First-principles data

1. FeB4 in No. 58: DFT (PBE) lattice parameter along the a axis 4.533 Å, length of lattice vector b 5.292 Å, unit-cell parameter c 3.005 Å, ρ 4.566 g/cc, avg. NN distance rNN 1.766 Å, shortest interatomic distance d_min 1.707 Å [experiment: a = 4.579, b = 5.298, c = 2.999 Å (diffraction, on the paper's own axes)]
2. 3R-NbS2 in No. 160: r²SCAN+D3(BJ) lattice parameter along the a axis 3.330 Å, unit-cell parameter c 18.15 Å [experiment: a = 3.3, c = 17.92 Å (3R)]